DFT results

[PET-OMat-S+D3(BJ) (machine-learned potential)] ordered AlAs₀.₅Sb₀.₅ in P3m1, trigonal, +1% axial strain in the [0001] direction: volume per atom = 26 Å³ per atom
[DFT (LDA)] intermetallic TiMo in Cmmm, orthorhombic: volume per atom = 15 Å³ per atom
[DFT-PBE] gold bismuth telluride (AuBiTe₂) in P3m1, trigonal: volume per atom = 37 Å³ per atom
[SevenNet-l3i5 (machine-learned potential)] CdSbSnBr in Pmmn, orthorhombic, -1.5% axial strain in the [010] direction: volume per atom = 30 Å³ per atom
[DFT-PBE] GeS in R3m: volume per atom = 21 Å³ per atom; vs measured: GeS (Pnma): volume 20.48 Å³/atom (diffraction)
[rVV10] ordered MoS₁.₅Te₀.₅ in P3m1, trigonal, +1% axial strain in the [112̄0] direction: volume per atom = 20 Å³ per atom
[EAM (force field)] intermetallic Fe₂Co₃Ni₃ in P4mm, tetragonal, +0.5% axial strain in the [001] direction: volume per atom = 11 Å³ per atom
[DFT-PBE] cadmium zinc sulfide (CdZn₂S₃) in P3m1, trigonal: volume per atom = 22 Å³ per atom